Computed values

PBEsol predicts that rhombohedral Al$_2$ScYO$_6$ [R-3] has a minimum optical phonon frequency ω$_{min}$ at the Γ point (imaginary modes negative) of 98.58 cm^-1, a mean high-frequency relative permittivity of 3.796, an isotropically averaged refractive index n(λ → ∞) of 1.948 and a n$_e$ − n$_o$ of 0.016.
HSE06 predicts that orthorhombic HfPd$_5$ [Cmmm] has a mean atomic volume of 15.6 Å³/atom.
r2SCAN+rVV10+SOC predicts that monoclinic C$_3$ClN [P2$_1$/m] (remark: doubtful) has a hole conductivity effective mass (directional harmonic mean) of 1.439 m0.
HSE06 gives rhombohedral YInO$_2$ [R-3m] a bulk modulus of 112 GPa.
HSE06 gives hexagonal SnCuLu [P6$_3$mc] an E$_f$ of -0.65 eV/atom.
PBEsol predicts that orthorhombic Pb$_2$CaTe$_3$ [Immm] has a calculated E$_g$ of 1.05 eV.
r2SCAN predicts that In2TeS [Pmn21] (+1% uniaxial strain along [001]) has a longest S bond length in the first coordination shell of 2.608 Å and an average transverse strain of -0.665 %.
r2SCAN+rVV10+SOC gives ordered CuS₀.₂₅Se₀.₂₅Te₀.₅ [P3m1] (under biaxial strain of +3% in the (101̄0) plane) a calculated E$_g$ of 0.00 eV.
LDA predicts that tetragonal Fe$_3$MoSi$_2$ [P4/mmm] (+1.6% uniaxial strain along [001]) has a mean atomic volume of 10.8 Å³/atom.
r2SCAN predicts that Au₂CdSnSeSTe₂ [Cm, #8] has an average nearest-neighbor distance at the 4-coordinate Au site of 2.676 Å.
MACE-MPA-0 (machine-learned potential) predicts that Au3Ag4 [Immm] has a mean atomic volume of 18.0 Å³/atom.
r2SCAN+rVV10 predicts that tetragonal CdTi$_2$ [I4/mmm] has a mean atomic volume of 18.0 Å³/atom. Experiment gives it a volume of 18.36 Å³/atom (diffraction).
vdW-DF2 gives cubic VTl$_3$S$_4$ [I-43m] an E$_f$ of -0.86 eV/atom.
HSE06 gives trigonal Ga$_2$Ag$_2$SrBa [P-3m1] an E$_f$ of -0.30 eV/atom.
PET-MAD-S 1.6 (machine-learned potential) gives rhombohedral LuCdAsS [R3m] (on the lattice of CdInAsS) (remark: without LO-TO splitting) a highest Γ-point phonon frequency of 306 cm^-1.
r2SCAN gives orthorhombic Zn$_5$Ti [Cmmm] (on the lattice of HfZn5) a DOS near E$_F$ (about ±0.2 eV) of 0.461 states/eV per atom.
HSE06 gives hexagonal CoIrV [P6$_3$/mmc] (+1.5% biaxial strain in the (0001) plane, other dimensions held) a DOS near E$_F$ (about ±0.2 eV) of 0.446 states/eV per atom, a strain-induced change in total energy of 12.65 meV atom⁻¹ and an average in-plane stress (tensile positive) of 10.89 GPa.
PBEsol gives hexagonal Al$_3$Pt$_2$La [P6/mmm] a ρ$_{0λ}$ within the basal plane of 10.72 10⁻¹⁶ Ω m², a ρ$_0$ × λ (∥ c) of 11.66 10⁻¹⁶ Ω m², a Poisson's ratio ν$_H$ in the Hill approximation of 0.304, a polycrystalline longitudinal elastic wave velocity v$_l$ of 4.752 km/s, an isotropic aggregate V$_S$ of 2.522 km/s and a θ$_D$^el of 318.6 K.
r2SCAN-L gives tetragonal Y$_2$SiMoO$_8$ [I-4] a CBM effective mass of 2.84 m0.
r2SCAN gives HfAuAl [P63/mmc] (on the lattice of NbAuAl) (remark: without LO-TO splitting) a highest Γ-point phonon frequency of 344 cm^-1.
r2SCAN gives ScSbNi2O6 [R3] (-1% biaxial strain in the (11-20) plane) (remark: not the ground state) a mean atomic volume of 10.7 Å³/atom.
HSEsol gives L12 Mn$_3$Ge [Pm-3m] (+2% biaxial strain in the (001) plane, other dimensions held) a DOS near E$_F$ (about ±0.2 eV) of 0.583 states/eV per atom, a spin polarization near E$_F$ of -54.77 % and a highest spin moment of any atom of 4.317 Bohr magnetons. When unstrained Mn3Ge (Pm-3m) is measured, the ordered moment is 0.87 μB (powder, for Mn, saturation magnetisation per Mn).
MACE-MPA-0 (machine-learned potential) gives tetragonal Pd$_5$TiSi$_4$ [P4/mmm] a second-order elastic constant C$_{11}$ of 143.0 GPa, a second-order elastic constant C$_{12}$ of 158.5 GPa, a second-order elastic constant C$_{13}$ of 155.3 GPa, a second-order elastic constant C$_{33}$ of 183.5 GPa and a second-order elastic constant C$_{44}$ of 28.78 GPa.
PBEsol gives tetragonal MgCd$_2$STe$_2$ [I-4m2] a bulk modulus of 45 GPa.
r2SCAN predicts that triclinic Sr$_3$Ra$_3$Se$_2$O$_4$ [P-1] has a low-frequency dielectric constant of 15.9.
HSE06 predicts that tetragonal B$_5$N$_4$P [I-4m2] has a calculated direct band gap of 2.413 eV.
OFR2 gives tetragonal BaO$_2$ [I4/mmm] (+1.5% shear strain between [001] and [110]) a calculated direct band gap of 2.330 eV.
PET-MAD-S 1.6+D3(BJ) (machine-learned potential) gives monoclinic Mg$_3$RbKGeP$_4$ [P2] (-1.2% uniaxial strain along [001]) a strain-induced change in total energy of 0.418 meV atom⁻¹ and a uniaxial stress (tension positive) of -0.453 GPa.
HSE06 predicts that orthorhombic GeSi$_9$C$_2$ [Pmm2] (remark: doubtful) has a calculated direct band gap of 0.216 eV.
r2SCAN+D3(BJ)-ATM predicts that tetragonal ThHfCl$_8$ [I-4m2] (+1.5% biaxial strain in the (110) plane) has a minimum optical phonon frequency ω$_{min}$ at the Γ point (imaginary modes negative) of 32.24 cm^-1, a mean high-frequency relative permittivity of 3.823 and an isotropically averaged refractive index n(λ → ∞) of 1.955.
HISS predicts that orthorhombic GaAl$_3$PAsSb$_2$ [Amm2] has a calculated E$_g$ of 1.32 eV.
r2SCAN gives monoclinic TaW$_3$N$_4$ [Pm] a DOS near E$_F$ (about ±0.2 eV) of 0.533 states/eV per atom.